formula & symmetry & case & functional & remark & result & measured \\
\hline
HfSSe & P2/m & +1% [001] uniaxial strain, lateral dimensions fixed & PET-OMat-S+D3(BJ) (machine-learned potential) & - & softest optical mode frequency at q = 0 (negative if unstable) 60.27 cm-1 & - \\
AgBr₂Cu & R3m & - & GFN1-xTB (tight binding) & - & average volume per atom 27.7 Å3/atom & - \\
As₄CdIn₄Te & R3m & - & r²SCAN & - & average volume per atom 29.7 Å3/atom & - \\
CuGeIn₂O₆ & P6̄m2 & (112̄0) biaxial strain, ε∥ = +3%, ε⊥ = 0 & DFT-LDA & - & magnetic moment 0.10 Bohr magnetons per atom & - \\
HfN₃TiV & P3̄m1 & P3̄m1 configuration, 33% heteroatomic pairs & GGA-PBEsol & - & average volume per atom 9.7 Å3/atom & - \\
Bi₃GaIn₂Se₆Te₃ & - & 2D sheet & HSE & - & calculated bandgap 1.29 eV & - \\
MgCdSn2O6 & R3 & - & GGA-PBE & - & bulk modulus B0 132 GPa & - \\
HfS₅Se₅Ti₄ & P3m1 & - & DFT-LDA & doubtful: it includes the strain energy of another functional's geometry & formation energy per atom -1.33 eV per atom & - \\
IrSn₂ & Fm3̄m & under 2 GPa pressure & GGA-PBE & - & average volume per atom 22.1 Å3/atom & IrSn2 (Fm-3m) at ambient pressure: volume = 21.22 Å³/atom (diffraction) \\
HgSe₂Te₂Zn₃ & Pmm2 & ε_biax = +0.5% in the (001) plane & Stillinger-Weber (force field) & - & average volume per atom 26.9 Å3/atom & - \\
B₃CrFe₂ & Amm2 & - & WC & doubtful: it includes the strain energy of another functional's geometry & formation energy per atom -0.47 eV per atom & - \\
CaO₂SeSn & Amm2 & under 10 GPa pressure & GW (G0W0@PBE) & - & calculated bandgap 1.01 eV & - \\
CdHgSTe & P3m1 & ε_biax = +0.8% in the (0001) plane & PET-OMat-S+D3(BJ) (machine-learned potential) & without LO-TO splitting & highest optical phonon frequency at Γ 253 cm-1 & - \\
L12 Fe₃Pt & - & - & GGA-PBEsol & - & mean density of states in a window of roughly ±0.2 eV centred on EF 1.163 states/eV per atom; average Fermi velocity 3.179 10⁵ m/s; spin polarisation of the electronic states near the Fermi level -34.35 %; G_VRH 60.53 GPa; Hill-averaged Young's modulus 164.2 GPa; C11 224.9 GPa & - \\
CaO₆Sr₂W & Pmmn & - & GGA-PBEsol & doubtful & orientationally averaged effective hole mass (harmonic average) 1.626 mₑ & - \\
Bi₂GaIn & P4̄m2 & - & PBE+D3(BJ) & doubtful & mean density of states in a window of roughly ±0.2 eV centred on EF 0.098 states/eV per atom & - \\
GeNi₄Si₃ & Pm & - & GGA-PBE & doubtful: it includes the strain energy of another functional's geometry & formation energy per atom -0.44 eV per atom & - \\
Cu₅Fe₂Ir & I4/mmm & under 8 GPa pressure & GGA-PBE & - & magnetic moment 0.77 Bohr magnetons per atom & - \\
GeSi & P6̄m2 & +1.6% [112̄0] uniaxial strain, lateral dimensions fixed & Tersoff (force field) & without LO-TO splitting & highest optical phonon frequency at Γ 498 cm-1 & Si0.5Ge0.5 (diamond-type random alloy, Fd-3m): highest zone-centre phonon = 490 cm⁻¹ (film, 300 K, Raman scattering) \\
B₂CoMn₄P & I4/mcm & - & GGA-PBE & - & unit cell dimension a 5.484 angstrom; c lattice constant 10.43 angstrom & - \\
Hg₄S₅Sn₂Te & P3m1 & under 2 GPa pressure & r²SCAN & - & unit cell dimension a 4.012 angstrom; c lattice constant 19.35 angstrom; crystallographic density Dx 8.176 g cm⁻³; average nearest-neighbor distance 2.786 angstrom; d_min(Sn–first shell) 2.781 angstrom; maximum first-shell Sn–neighbour separation r_max 2.995 angstrom & - \\
LaNaO₆Zr₂ & P4/mmm & - & GGA-PBE & - & C33 314.1 GPa; C44 56.23 GPa; Poisson's ratio (Hill) 0.294; polycrystalline longitudinal elastic wave velocity vl 7.048 km s⁻¹; transverse elastic wave velocity in the polycrystal 3.809 km s⁻¹; Debye temperature from elastic constants 523.4 K & - \\
HfN₃TiZr & P3m1 & ε_biax = -0.8% in the (0001) plane & DFT-LDA & - & mean density of states in a window of roughly ±0.4 eV centred on EF 0.331 states/eV per atom; strain energy 2.386 meV/atom; half-trace of the in-plane stress tensor (compression negative) -4.277 GPa & - \\
Ta4TiN5 & P-6m2 & - & r²SCAN & - & crystallographic density Dx 13.15 g cm⁻³; average nearest-neighbor distance 2.207 angstrom; unit cell dimension a 2.935 angstrom; c lattice constant 14.24 angstrom; avg. NN distance at the Ti site (6 neighbors) 2.188 angstrom & - \\
GdLaO₃ & P3m1 & ε_biax = +2% in the (0001) plane & DFT-LDA & - & magnetic moment 1.40 Bohr magnetons per atom & - \\
CNRuTa & R3m & - & WC & doubtful: the gap is so narrow that the bands may be inverted & orientationally averaged effective hole mass (harmonic average) 0.074 mₑ & - \\
In₅N₆Sc & P31m & - & SCAN & - & average volume per atom 15.4 Å3/atom & - \\
Al₂Ga₃InN₆ & Cm & - & GGA-PBE & - & formation energy per atom -0.62 eV per atom & - \\
C₂SiZr & R3m & uniaxial strain ε = +0.8% along [0001] & GGA-PBE & - & average volume per atom 13.5 Å3/atom & - \\
O₅V₂ & I4/mmm & using the Ta₂O₅ cell parameters & RPBE & - & mean density of states in a window of roughly ±0.2 eV centred on EF 0.405 states/eV per atom & - \\
HfO₈TiZr₂ & P4̄2m & - & GGA-PBEsol & doubtful & me* 2.48 mₑ & - \\
O₅SnW & I4mm & - & SevenNet-l3i5 (machine-learned potential) & - & average volume per atom 19.3 Å3/atom & - \\